| Compound | Space group | System | Functional | Aggregate compressional wave velocity V_P [km s⁻¹] | Speed of sound (shear waves, polycrystal) [km s⁻¹] | Debye characteristic temperature from elastic data [K] | expt. |
|---|---|---|---|---|---|---|---|
| rock salt zirconium nitride | - | - | PET-MAD-S 1.6 (machine-learned potential) | 7.327 | 4.289 | 615.7 | Debye temperature 515 K (calorimetric, heat capacity) |
| NaCl-type zirconium monoarsenide | - | - | GGA-PBEsol | 5.601 | 3.102 | 380.4 | - |
| LaPb₃ | Pm3̄m | with the lattice vectors of LaSn₃ | MACE-MPA-0 (machine-learned potential) | 3.434 | 1.684 | 186.2 | - |
| galena (lead sulfide) | - | - | DFT-LDA | 3.806 | 2.119 | 240.0 | longitudinal speed of sound 3.75 km/s (298 K), transverse speed of sound 1900 m/s (300 K, ultrasonic pulse-echo), Debye temperature 227 K (200 K, calorimetric) |
| B2 cobalt aluminide | - | with the lattice vectors of CoFe | EAM (force field) | 7.586 | 3.363 | 502.5 | unstrained CoAl (Pm-3m): Debye temperature 630 K (calorimetric, adiabatic low-temperature calorimetry) |
| ordered Ba₀.₂₅Ca₀.₇₅ | Fm3̄m | - | GGA-PBE | 3.437 | 1.911 | 178.8 | - |
| BaLaNi₂S₆ | Fm3̄m | - | PET-OMat-S (machine-learned potential) | 4.634 | 1.904 | 238.4 | - |
| wurtzite Si₀.₅Ge₀.₅ | - | - | GFN1-xTB (tight binding) | 5.918 | 3.249 | 378.4 | - |
| L12 AuCu₃ | - | with the lattice vectors of PdCu₃ | EAM (force field) | 3.411 | 1.602 | 230.3 | unstrained AuCu3 (Pm-3m): Debye temperature 284 K |
| Li₃As (lithium arsenide) | Fm3̄m | - | SevenNet-0 (machine-learned potential) | 5.101 | 2.683 | 367.8 | - |
| half-Heusler HfPtGe | F-43m | - | PET-OMat-S (machine-learned potential) | 4.233 | 2.134 | 264.1 | - |
| HoN | Fm-3m | - | PET-OMat-S (machine-learned potential) | 5.672 | 3.516 | 473.4 | - |
| zinc blende silicon carbide | - | - | r2SCAN meta-GGA | 12.45 | 7.963 | 1196 | longitudinal speed of sound 11.2 km/s (cubic), Debye temperature 1200 K (3C, 300 K); SiC (phase not stated): transverse speed of sound 7.8 km/s (ceramic, armour-grade tile, density 3.154 g/cm3, ultrasonic) |
| L12 CuNi₃ | - | - | EAM (force field) | 5.570 | 3.027 | 450.4 | - |
| rock salt tin selenide | - | - | AM05 | 3.958 | 2.277 | 252.9 | SnSe (Pnma): transverse speed of sound 1250 m/s (ultrasonic pulse echo); SnSe (orthorhombic distorted rock salt, Pnma): Debye temperature 188 K (300 K); SnSe (α, Pnma): longitudinal speed of sound 2717 m/s |
| ordered In₀.₅Al₀.₅Sb | P4̄m2 | - | GGA-PBEsol | 4.016 | 2.210 | 231.4 | - |